indium gallium aluminum arsenide InGaAlAs₃ (P3m1), (112̄0) slab, d_slab = 6.2 Å / HSEsol / calculated direct gap E_g,dir: 1.162 eV
zinc-blende ZnSe (F-43m), (110) surface, 10.0 Å film / PBE0@PBE / calculated direct gap E_g,dir: 3.530 eV [expt.: bulk ZnSe (F-43m): band gap 2.8 eV (0 K)]
β-GaSe (P63/mmc), sheet, 2 layers / PBE+D3 / calculated direct gap E_g,dir: 1.698 eV [expt.: bulk GaSe (P63/mmc): smallest direct gap 1.97 eV (powder, diffuse reflectance)]
Ga4AlP2As3 (R3m), (11-20) surface, 7.9 Å film / HSE06 / calculated direct gap E_g,dir: 2.254 eV
gallium aluminum phosphide Ga₅AlP₆ (Cm), (010) slab, d_slab = 11.5 Å / HSE06@PBE / calculated direct gap E_g,dir: 2.411 eV
(110) cubic aluminum nitride surface (F4̄3m), d_slab = 4.7 Å / PBE0@PBE / calculated direct gap E_g,dir: 4.077 eV [expt.: AlN (F-43m): smallest direct gap 5.93 eV (film, spectroscopic ellipsometry)]
Mg2ZnO3 (P-3m1) / HSE06 / calculated direct gap E_g,dir: 5.060 eV
AlB₂P₂As (Imm2) / PBEsol (remark: doubtful: the gap is so narrow that the bands may be crossed or inverted) / calculated direct gap E_g,dir: 0.203 eV
Al₂NP (P3m1) / HSE06 / calculated direct gap E_g,dir: 0.285 eV
KCaCO3F, (11-20) film, about 8 Å thick, with S for the outermost O / HSE06 / calculated direct gap E_g,dir: 4.429 eV
(010) ordered Sc₀.₇₅In₀.₂₅N surface (C2/m), d_slab = 8.1 Å / PBE / calculated direct gap E_g,dir: 0.413 eV
(112̄0) AlGa₂P₂As surface (P3m1), d_slab = 5.9 Å / PBE0@PBE / calculated direct gap E_g,dir: 1.862 eV
ordered Ge₀.₅Sn₀.₅O₂ (P2₁/c) / revPBE / calculated direct gap E_g,dir: 0.579 eV
silicon carbide (P6̄m2), ultrathin sheet, 2 layers thick / PBEsol / calculated direct gap E_g,dir: 2.022 eV [expt.: bulk SiC (cubic, F-43m): smallest direct gap 6.0 eV (300 K)]
(010) Cd₃SSe₂ surface (Imm2), d_slab = 12.7 Å / r2SCAN / calculated direct gap E_g,dir: 1.714 eV
K3P (P63/mmc), (0001) surface, 14.6 Å film / PBE0@PBE / calculated direct gap E_g,dir: 1.756 eV
(110) ordered PbTe₀.₅S₀.₅ surface (P4/mmm), d_slab = 6.3 Å / HSE03 / calculated direct gap E_g,dir: 1.159 eV
hexagonal Na3Sb (P63/mmc), (0001) surface, 14.3 Å film / SCAN / calculated direct gap E_g,dir: 0.967 eV [expt.: Na3Sb (hexagonal, Na3As type, P63/mmc): band gap 1.1 eV (n-type)]
Bi₂Te₂Se (R3̄m), ultrathin sheet, 2 layers thick / LDA / calculated direct gap E_g,dir: 0.484 eV [expt.: bulk Bi2Te2Se (R-3m): band gap 0.3 eV]
(100) PbGeSSe surface (Pmn2₁), d_slab = 6.0 Å / PBEsol (remark: doubtful: the cell's symmetry or starting geometry may have kept it from a lower structure) / calculated direct gap E_g,dir: 0.866 eV
SnO (Pmn21), sheet, 1 layer / SCAN / calculated direct gap E_g,dir: 3.208 eV [expt.: bulk SnO (P4/nmm): smallest direct gap 2.27 eV]
alpha-germanium selenide, ultrathin sheet, 4 layers thick / HSE06@PBE / calculated direct gap E_g,dir: 1.359 eV [expt.: GeSe (Pnma): smallest direct gap 1.52 eV (nanostructure, 4 layers, diffuse reflectance)]
In3PAsSb (Imm2), (100) surface, 6.5 Å film / HSE06 / calculated direct gap E_g,dir: 1.258 eV
ordered Hf₀.₅Zr₀.₅O₂ (P2₁/c) / HSE06@PBE / calculated direct gap E_g,dir: 5.591 eV
(010) rubidium aluminate surface (Pna2₁), d_slab = 11.9 Å / PBE / calculated direct gap E_g,dir: 2.808 eV
GeSiN₂O (Cc) / LDA / calculated direct gap E_g,dir: 3.889 eV
yttrium indium aluminum nitride YInAl₂N₄ (R3m), (112̄0) slab, d_slab = 6.3 Å / PBE / calculated direct gap E_g,dir: 0.550 eV
rock-salt SnTe (Fm-3m), (001) surface, 15.7 Å film / PBE / calculated direct gap E_g,dir: 0.247 eV [expt.: bulk SnTe (Fm-3m): band gap 0.18 eV]
magnesium zinc oxide MgZn₂O₃ (Imm2), (010) slab, d_slab = 19.4 Å / PBE0@PBE / calculated direct gap E_g,dir: 4.033 eV [expt.: MgZn2O3 (alloy, P63mc): band gap 3.99 eV (film, optical transmission)]
ordered W₀.₅Mo₀.₅Te₂ (Pmmn), ultrathin sheet, 2 layers thick / r2SCAN / calculated direct gap E_g,dir: 1.115 eV
tin platinum sulfide SnPtS₄ (P2/m), ultrathin sheet, 2 layers thick / HSE06@PBE / calculated direct gap E_g,dir: 2.185 eV
(112̄0) ordered Rb₀.₅K₀.₅Cl surface (R3̄m), d_slab = 11.3 Å / PBE0@PBE / calculated direct gap E_g,dir: 6.316 eV